Compound	Symmetry	Case	Functional	Remark	Result	experiment
SnPbCu2Te4	I-4, No. 82	-	PBEsol	-	V/N 32 Å^3/atom	-
ZnCdSn4O6	Cm	+1.5% biaxial strain in the (010) plane, other dimensions held	PBE	-	calculated minimum direct band gap 1.419 eV	-
ordered CdS0.6Se0.2Te0.2	Imm2, No. 44	-	PBEsol	-	electron band mass 0.07 m_e	-
ordered Zr0.5Ti0.5CoBi	P-4m2, No. 115	-	PET-OMat-S+D3(BJ) (machine-learned potential)	-	V/N 19 Å^3/atom	-
ordered Mg0.375Zn0.625O	Pm, No. 6	-	HSE06@PBE	-	calculated minimum direct band gap 3.455 eV	-
Mo2CoNiP2	P-62m	+1.5% shear strain between [0001] and [1-100]	PBE	doubtful: the average over energy may be far from the value at the Fermi level itself, and can even change the other way	N(E) within ~0.4 eV of EF 0.636 states/eV per atom	-
GaSc2Y3N6	P2/m, No. 10	-	r2SCAN	-	V/N 13 Å^3/atom	-
ordered Na0.5Li0.5C	Imm2, No. 44	-	GW (G0W0 from PBE)	-	calculated minimum direct band gap 5.738 eV	-
Ga3Al3PSb5	P3m1	-	LAK	-	hole effective mass mh* harmonically averaged over directions 0.170 m_e	-
CuGeSb2Te5	P3m1, No. 156	-	rev-vdW-DF2	-	unit-cell parameter a 4.189 Å; unit-cell edge length c 16.67 Å; volumetric mass density 6.668 g/cm^3; average distance from each atom to its closest neighbor 2.930 Å	-
Pd5Fe3	Pm, No. 6	-	EAM (force field)	-	bulk elastic modulus 176 GPa	-
ordered GdGe0.5Si0.5	Amm2, No. 38	-	PBEsol	-	E_form -0.9 eV atom⁻¹	-
ordered Sn0.25Si0.75O2	P2/m, No. 10	Pm order	PBEsol	-	V/N 9 Å^3/atom	-
NaGe2	P-3m1	on the lattice of SrGe2	PBE	-	N(E) within ~0.2 eV of EF 0.484 states/eV per atom; mean carrier speed at the Fermi energy 4.996 10⁵ m/s	-
GaN	P63/mmc, No. 194	at 10 GPa	revPBE	-	V/N 11 Å^3/atom	GaN (P63mc) at ambient pressure: volume = 11.52 Å³/atom (diffraction)
L12 SnPd3	Pm-3m, No. 221	+1% uniaxial strain along [111], other dimensions held	rev-vdW-DF2	-	strain-induced change in total energy 1.265 meV/atom; uniaxial tensile stress (negative in compression) 2.535 GPa	-
Ni2CoRuSi8	Cmmm, No. 65	at 8 GPa	PET-OMAD-S (machine-learned potential)	-	V/N 13 Å^3/atom	-
CuAu-ordered Al0.5Ga0.5As	P-4m2, No. 115	-	PBE	-	volumetric mass density 4.328 g/cm^3; average distance from each atom to its closest neighbor 2.483 Å; unit-cell parameter a 4.062 Å; unit-cell edge length c 5.732 Å; avg. NN distance at the As site (4 neighbors) 2.486 Å	-
W2S3Se	-	sheet, +1% uniaxial strain along a shortest lattice vector	vdW-DF-cx	doubtful	ionisation energy 5.5 eV	-
CaSnGe2	P4/mmm	-	AM05	-	N(E) within ~0.2 eV of EF 0.420 states/eV per atom	-
ordered Sc0.4In0.4Ga0.2N	R3m, No. 160	-	TPSS	doubtful	hole effective mass mh* harmonically averaged over directions 0.448 m_e	-
Sb2Te3	-	sheet	r2SCAN	-	ionisation energy 4.9 eV	-
Sc5Al2N7	C2/m	-	PBEsol	-	calculated minimum direct band gap 1.229 eV	-
SbSeS	C2/m, No. 12	-	PBE+D3(BJ)	-	unit-cell parameter a 15.82 Å; b-axis lattice constant 3.978 Å; unit-cell edge length c 11.35 Å; volumetric mass density 5.341 g/cm^3; average distance from each atom to its closest neighbor 2.460 Å; interaxial angle β in the conventional cell 125.8 deg	-